DFT results

Task: estimate the LDA+SOC result for cubic MnCu$_{2}$Ga (space group Fm$\bar{3}$m) (starting from the I4/mmm structure).
Answer: average DOS within approximately ±0.2 eV of the Fermi level 0.359 states/eV per atom, max. atomic spin moment m$_{s}$ 3.311 μ_B and highest atom-resolved orbital moment m$_{L}$ in absolute value 0.006 μ_B

Q: What does r2SCAN+SOC give for tetragonal Mo$_{2}$WGe$_{2}$ (space group P4/mbm)?
A: The average volume per atom is 15.2 Å3/atom.

Q: What does PBEsol give for tetragonal ordered AuIn$_{0.5}$Ga$_{0.5}$Te$_{2}$ (space group I$\bar{4}$2m)?
A: The density is 7.272 g cm⁻³, the mean nearest-neighbour distance is 2.696 Å, the lattice parameter a is 6.303 Å, the unit-cell parameter c is 12.52 Å and the average of the 4 shortest interatomic distances from the Au site is 2.695 Å.

Task: estimate the PBEsol result for trigonal HgSiSe (space group P3m1) (at 1 gigapascals).
Answer: average volume per atom 21.1 Å3/atom

Task: estimate the PET-OMat-S (machine-learned potential) result for Zr3Al4 (space group Immm).
Answer: bulk elastic modulus 104 GPa

Q: What does r2SCAN give for rhombohedral Ba$_{2}$Pd$_{6}$GaAs (space group R$\bar{3}$m)?
A: The second-order elastic constant C$_{33}$ is 109.2 GPa, the second-order elastic constant C$_{44}$ is 17.10 GPa, the Poisson's ratio (Voigt–Reuss–Hill average) is 0.384, the longitudinal sound velocity v$_{l}$ (polycrystalline) is 3.811 km/s, the aggregate shear-wave velocity V$_{S}$ is 1.654 km/s and the Debye temperature derived from elastic moduli is 198.8 K.

In experiments on Sr3SiO (Pnma), the optical gap is 0.84 eV (from a Tauc plot for a direct gap, at room temperature, by diffuse reflectance, on a pressed powder).
Q: What does HSE06 give for orthorhombic Sr$_{3}$SiO (space group Pnma) (under +6.75% shear between [010] and [001])?
A: The calculated bandgap energy is 0.84 eV.

Q: What does PBEsol give for hexagonal GdPdSn (space group P$\bar{6}$2m) (with the lattice vectors of GdPdAl)?
A: The magnetic moment per atom is 2.38 μB per atom.

Task: estimate the r2SCAN+rVV10 result for trigonal CoAg$_{2}$CuSn$_{4}$ (space group P3m1).
Answer: average volume per atom 19.8 Å3/atom

Q: What does HSE03 give for Y3ScGeBiTe2 (space group Pm)?
A: The average volume per atom is 28.0 Å3/atom.

Q: What does PBEsol give for orthorhombic V$_{2}$MoO$_{8}$ (space group Cmm2)?
A: The hole conductivity effective mass (directional harmonic mean) is 1.881 m_0.

Q: What does HSE06+D3 give for orthorhombic CF$_{4}$ (space group Cmc2$_{1}$)?
A: The calculated bandgap energy is 11.73 eV.

Task: estimate the N12-SX result for cubic AlTe (space group Fm$\bar{3}$m).
Answer: average DOS within approximately ±0.2 eV of the Fermi level 0.374 states/eV per atom and average band velocity magnitude at E$_{F}$ 11.72 10⁵ m/s

Task: estimate the r2SCAN result for orthorhombic Hf$_{2}$ZrCo (space group Cmc2$_{1}$) (under uniaxial strain of -2.4% in the [100] direction).
Answer: d$_{max}$ from Zr to its first coordination shell 2.559 Å and average lateral strain 0.815 %

When Fe2N (Pbcn) is measured, the ordered moment is 0.06 μB (for Fe, average moment per Fe).
Q: What does PBEsol give for trigonal Fe$_{2}$N (space group P$\bar{3}$1m)?
A: The average DOS within approximately ±0.2 eV of the Fermi level is 1.052 states/eV per atom, the near-E$_{F}$ spin polarization is -51.32 % and the max. atomic spin moment m$_{s}$ is 1.367 μ_B.

Task: estimate the HSE06 result for Na2GeMoN4 (space group I-4).
Answer: second-order elastic constant C$_{13}$ 64.38 GPa, second-order elastic constant C$_{33}$ 106.6 GPa, second-order elastic constant C$_{44}$ 58.02 GPa, Poisson's ratio (Voigt–Reuss–Hill average) 0.266, longitudinal sound velocity v$_{l}$ (polycrystalline) 5.946 km/s and aggregate shear-wave velocity V$_{S}$ 3.360 km/s

Q: What does HSE06+D3(BJ) give for C7H3F2Bi (space group P21/m)?
A: The ΔE$_{f}$ is -0.06 eV/atom.

Task: estimate the rev-vdW-DF2 result for rhombohedral CaAgTeI (space group R$\bar{3}$m).
Answer: ΔE$_{f}$ -1.15 eV/atom

Task: estimate the PBEsol result for CaBeSe2 (space group I-42d).
Answer: ΔE$_{f}$ -1.25 eV/atom

Q: What does HSE06+D3(BJ) give for monoclinic C$_{15}$H$_{7}$Cl$_{2}$N$_{4}$O$_{2}$ (space group P2$_{1}$/c) (remark: doubtful: the cell isn't fully relaxed)?
A: The calculated E$_{g}$^dir is 0.815 eV and the hole conductivity effective mass (directional harmonic mean) is 1.993 m_0.

Q: What does r2SCAN give for trigonal Mn$_{6}$O (space group P$\bar{3}$1m) (under uniaxial strain of -1.5% in the [11$\bar{2}$0] direction)?
A: The lattice parameter a is 4.533 Å, the unit-cell parameter c is 3.932 Å, the density is 8.288 g cm⁻³, the mean nearest-neighbour distance is 1.939 Å, the shortest O nearest-neighbour distance is 1.930 Å and the d$_{max}$ from O to its first coordination shell is 1.945 Å.

When ScAs (Fm-3m) is measured, the formation enthalpy is -1.39 eV/atom (298 K, thermochemical tables).
Task: estimate the HSE06 result for CsCl-type ScAs (remark: doubtful: it includes the strain energy of another functional's geometry).
Answer: ΔE$_{f}$ -1.00 eV/atom

Task: estimate the r2SCAN+rVV10 result for V2Pt2Se5Te3 (space group P3m1) (remark: without LO-TO splitting).
Answer: ω$_{max}$(Γ) 264 1/cm

Task: estimate the PBEsol result for orthorhombic Hf$_{5}$Si (space group Cmmm) (at 5 gigapascals) (remark: doubtful: it relaxed to a cell whose proportions differ from the given one's by over 8%).
Answer: average volume per atom 18.9 Å3/atom

Task: estimate the r2SCAN+D3(BJ) result for tetragonal LuLiSn$_{2}$ (space group P4/nmm) (with the lattice vectors of LuZnSn$_{2}$).
Answer: average DOS within approximately ±0.2 eV of the Fermi level 0.480 states/eV per atom

Q: What does HSE06+D3 give for rhombohedral H$_{6}$SeSBr$_{2}$ (space group R3m) ((0001) in-plane biaxial strain of -1%)?
A: The average volume per atom is 16.5 Å3/atom.

Q: What does HSE06 give for cubic AgPd$_{2}$Zn (space group Fm$\bar{3}$m) (Fm-3m starting geometry)?
A: The average volume per atom is 15.3 Å3/atom.

Measurements on CrVO4 (Cmcm) find an optical gap of 2.62 eV (from a Tauc plot for direct transitions, at room temperature, by optical absorption, on a pressed polycrystalline pellet).
Q: What does HSE06 give for alpha-MnMoO4-type CrVO$_{4}$ (at 1.5 gigapascals)?
A: The calculated bandgap energy is 3.26 eV.

Task: estimate the PBEsol result for trigonal RaBi$_{2}$O$_{6}$ (space group P$\bar{3}$1m).
Answer: average volume per atom 18.0 Å3/atom

Task: estimate the SevenNet-0 (machine-learned potential) result for orthorhombic ordered Ta$_{0.25}$Nb$_{0.75}$W$_{0.5}$Mo$_{1.5}$ (space group Immm) (at 12 gigapascals).
Answer: average volume per atom 15.9 Å3/atom

Q: What does PET-OMat-S (machine-learned potential) give for orthorhombic Pt$_{6}$Pd$_{5}$Si (space group Cmmm) (remark: without LO-TO splitting)?
A: The ω$_{max}$(Γ) is 216 1/cm.

Q: What does LAK give for orthorhombic Nb$_{2}$WMo$_{4}$ (space group Fmm2) (at 6 gigapascals)?
A: The average DOS within approximately ±0.2 eV of the Fermi level is 0.501 states/eV per atom.